DFT results

NaCeP2Se6 (space group P21/c) by vdW-DF3-opt2 → E_form -0.73 eV/atom
NbS2Cl2 (space group C2/m), after r2SCAN+rVV10 structural relaxation by G₀W₀@PBE → calculated direct band gap 2.62 eV
cubic perovskite potassium trifluoromanganate (space group Pm-3m) by rev-vdW-DF2 → elastic tensor component C33 117 GPa, elastic tensor component C44 24.4 GPa, elastic tensor component C66 24.4 GPa; vs measured: C44 25.6 GPa (perovskite, single crystal, 298 K, Brillouin light scattering)
ZnSc2S4 (space group Fd-3m) by r2SCAN+D4 → unit cell dimension a 10.455 Å; vs measured: a = 10.491 Å (powder XRD)
InGdBa2Se5 (space group Cmc21), after r2SCAN+rVV10 structural relaxation by B3LYP → calculated direct band gap 2.32 eV; vs measured: band gap 2.24 eV (diffuse reflectance)
rock-salt RbF (space group Fm-3m), on the r2SCAN structure by r2SCAN with independent particles and G0W0's gap, at 589 nm → real part of the refractive index 1.39, n_max − n_min 0.000; vs measured: refractive index 1.396 (at 589 nm, 298 K)
bismuth copper selenium oxide (space group P4/nmm) by DFT-PBEsol → K0 88 GPa; vs measured: bulk modulus 83 GPa (powder, synchrotron XRD in diamond anvil cell)
gamma-CuBr (space group F-43m) by rev-vdW-DF2 → K0 48 GPa; vs measured: bulk modulus 38.7 GPa
CsYZnSe3 (space group Cmcm) by optB86b-vdW → unit cell dimension a 4.133 Å, lattice parameter b 15.770 Å, lattice parameter c 10.887 Å; vs measured: a = 4.141, b = 15.815, c = 10.928 Å (153 K, diffraction, on the paper's own axes)
trirutile nickel tantalate by DFT-PBE → unit cell dimension a 4.783 Å, lattice parameter c 9.107 Å; vs measured: a = 4.722, c = 9.15 Å (trirutile)
BaZnF4 (space group Cmc21) by SCAN, Reuss's bound, as under hydrostatic pressure → K0 59 GPa
Aurivillius-phase strontium bismuth niobium oxide (space group Cmc21) by BEEF-vdW (remark: without LO-TO splitting) → top zone-centre optical mode 836 1/cm
skutterudite cobalt triantimonide by vdW-DF-cx → calculated band gap 0.23 eV; vs measured: band gap 0.23 eV (skutterudite)
V4O7 (space group P-1) by revTPSS → magnetic moment per atom 0.55 Bohr magnetons per atom
orthorhombic CZSiS by r2SCAN+rVV10 → E_form -0.68 eV/atom
GaTi2 (space group P63/mmc) by B3LYP → unit cell dimension a 4.560 Å, lattice parameter c 5.518 Å; vs measured: a = 4.51 Å (NiAs type)
Mn2Ti Laves phase by r2SCAN+rVV10 → E_form -0.15 eV/atom; vs measured: formation enthalpy -86.75 kJ/mol (298 K, drop calorimetry)
rock-salt SrTe (space group Fm-3m) by PBE0 → calculated band gap 3.13 eV; vs measured: smallest direct gap 3.6 eV (optical spectroscopy)
L21 AlTiCo2 by r2SCAN+D4 (remark: in its own antiferromagnetic order) → magnetic moment per atom 0.00 Bohr magnetons per atom; vs measured: saturation moment per atom 0.177 μB (at 4.2 or 5 K)
scacchite (manganous chloride) (space group R-3m) by DFT-HSE06 (remark: in its own antiferromagnetic order) → magnetic moment per atom 0.00 Bohr magnetons per atom
MoAg2I4O14 (space group C2/c) by revPBE+D3 → E_form -0.52 eV/atom
pyrochlore ytterbium dititanate by DFT-r2SCAN → elastic tensor component C33 366 GPa, elastic tensor component C44 103 GPa, elastic tensor component C66 103 GPa
L12 trinickel aluminide by DFT-PBE → unit cell dimension a 3.568 Å; vs measured: a = 3.57 Å (L1_2 (γ'), 298 K, stoichiometric)
ErSi (space group Cmcm) by AM05 → unit cell dimension a 4.175 Å, lattice parameter b 10.325 Å, lattice parameter c 3.763 Å; vs measured: a = 4.19, b = 10.35, c = 3.78 Å (diffraction, on the paper's own axes)
Li2WO6Te (space group P21/c) by DFT-r2SCAN → average volume per atom 12.2 Å3/atom; vs measured: volume 12.21 Å³/atom (293 K, diffraction)
copper iron diselenide (space group P-42m) by HSEsol (remark: in its own antiferromagnetic order) → magnetic moment per atom 0.00 Bohr magnetons per atom
zinc-blende indium monophosphide (space group F-43m) by optB88-vdW (remark: without LO-TO splitting) → top zone-centre optical mode 286 1/cm; vs measured: highest zone-centre phonon 305 cm⁻¹ (zinc blende, single crystal, 300 K, Raman scattering)
CsCl-type TlI (space group Pm-3m) by revPBE (remark: negative for an imaginary frequency, so the structure is unstable in this method; without LO-TO splitting) → top zone-centre optical mode -21 1/cm; vs measured: zone-centre TO phonon 53 cm⁻¹ (CsCl type, infrared absorption)
Ga4SnSe7 (space group Pc) by r2SCAN+D4 → unit cell dimension a 7.604 Å, lattice parameter b 6.688 Å, lattice parameter c 13.065 Å, crystallographic angle β 106.75 °; vs measured: a = 7.577, b = 6.666, c = 13.023 Å (293 K, X-ray diffraction, on the paper's own axes)
antifluorite dilithium selenide by B3LYP → calculated direct band gap 4.85 eV
magnesium tetraboride (space group Pnma) by rev-vdW-DF2 → average volume per atom 8.9 Å3/atom; vs measured: volume 9.04 Å³/atom (diffraction)
α-ZrSi (space group Pnma) by vdW-DF2 → E_form -0.63 eV/atom; vs measured: formation enthalpy -37 kcal/mol (FeB type, 298 K)